Task: estimate the GGA-PBEsol result for Zn2Mg5O7(001) [C2/m, no. 12] (13.2 Å film).
Answer: ionization potential 4.5 eV

Q: What does DFT-LDA give for HfSe2 [P-3m1, no. 164] (under -3% of biaxial strain in the (0001) plane)?
A: The calculated energy gap between occupied and unoccupied states is 0.000 eV.

Task: estimate the GGA-PBE result for a neutral missing Si atom (v_{Si}) in α-quartz SiO2 [P3_121, no. 152] (27-atom cell).
Answer: total spin moment ms of the cell 4.001 Bohr magnetons and maximum local spin moment 0.796 Bohr magnetons

Q: What does GGA-PBE give for an isolated sheet of WSTe [P-3m1, no. 164] (5 layers)?
A: The calculated minimum direct band gap is 1.477 eV.

Task: estimate the PET-MAD-S 1.6 (machine-learned potential) result for orthorhombic TiCaO3(001) [Pnma, no. 62] (10.7 Å film).
Answer: E_surf 1.2 J m-2

Q: What does GGA-PBEsol give for AlIn2As3(100) [I-4m2, no. 119] (10.5 Å film)?
A: The E_surf is 0.6 J m-2.

Task: estimate the GGA-PBE result for Zn2SSe [P3m1, no. 156].
Answer: calculated minimum direct band gap 1.407 eV

Task: estimate the PET-MAD-S 1.6 (machine-learned potential) result for m-HfO2(001) (5.3 Å film).
Answer: E_surf 1.5 J m-2

Q: What does GGA-PBE give for ZnMg4O5(110) [C2/m, no. 12] (11.3 Å film)?
A: The calculated minimum direct band gap is 1.746 eV.

Q: What does PET-MAD-S 1.6+D3(BJ) (machine-learned potential) give for an Al atom occupying an In lattice site (Al_{In}) (site 2 of 4) in In4TeSe2S [P3m1, no. 156] (1 in 16)?
A: The substitution energy is -0.2 eV.

Q: What does GGA-PBEsol give for Ga3In2As5 [R3m, no. 160]?
A: The volume per atom is 25 Å^3/atom.

As measured, Co (P63/mmc) has a vacancy formation energy of 1.34 eV (positron angular correlation).
Q: What does GGA-PBE give for a neutral vacancy (v_{Co}) in Co [I4/mmm, no. 139] (under +2.4% of biaxial strain in the (001) plane, 27-atom cell, from the pure elements)?
A: The ΔEf is 1.9 eV.

Q: What does GGA-PBE give for a (110) film of NiFe (about 9 Å thick ({100} on the underlying cubic axes))?
A: The magnetic moment is 1.7 Bohr magnetons per atom.

In experiments on LaC2 (I4/mmm), the band gap is 0 eV (tI6 (CaC2 type), a metal, no gap).
Task: estimate the PBE+D3(BJ) result for CaC2-type LaC2.
Answer: calculated band gap 0.0 eV

Task: estimate the r2SCAN meta-GGA result for WTi(100) [Cmmm, no. 65] (9.4 Å film).
Answer: density of states N(E) averaged over approximately EF ± 0.2 eV 1.330 states/eV per atom

Q: What does revPBE+D3 give for an isolated sheet of Ga8Se5S3 [Cm, no. 8] (1 layer) (remark: doubtful: it includes the strain energy of another functional's geometry)?
A: The formation enthalpy is -0.6 eV atom⁻¹.

Measurements on WN (P-6m2) find a volume of 10.23 Å³/atom (diffraction).
Task: estimate the MACE-MPA-0 (machine-learned potential) result for WN [P6_3mc, no. 186].
Answer: volume per atom 12 Å^3/atom

Task: estimate the GGA-PBEsol result for Sn3ZrAsTe7 [Cm, no. 8] (close pair).
Answer: d_min(As–As) 4.837 Å

Task: estimate the PBE+D3(BJ) result for AgLiF4(001) [P2_1/c, no. 14] (8.1 Å film).
Answer: EA 7.9 eV

Q: What does SevenNet-0 (machine-learned potential) give for TiSiO4 [Cmmm, no. 65] (remark: without LO-TO splitting)?
A: The ω_max(Γ) is 843 cm⁻¹.

Q: What does GGA-PBE give for Sn4Pt(001) [Ccce, no. 68] (9.8 Å film)?
A: The average nearest-neighbor distance is 2.725 Å, the film thickness t from the outermost nuclear positions is 8.809 Å and the minimum nearest-neighbour distance is 2.684 Å.

Task: estimate the SevenNet-0 (machine-learned potential) result for LiSbTe2 [P-42_1m, no. 113] (remark: doubtful: it relaxed to a cell whose proportions differ from the given one's by over 8%).
Answer: elastic tensor component C44 5.72 GPa, Hill-averaged Poisson ratio 0.345, longitudinal sound velocity vl (polycrystalline) 2.526 km/s, vt (polycrystal) 1.230 km/s and elastic Debye temperature θD 130.5 K

Q: What does HSEsol give for the (11-20) surface of Al2PAs [R3m] (11.8 Å film)?
A: The calculated band gap is 1.7 eV.

Task: estimate the GGA-PBEsol result for a neutral missing N atom (v_{N}) (next to 1 Al and 3 Ga) in AlGaNAs [P3m1, no. 156] (32-atom cell).
Answer: average nearest-neighbor outward relaxation at the defect site -0.016 Å and maximum host-atom displacement Δr_max 0.242 Å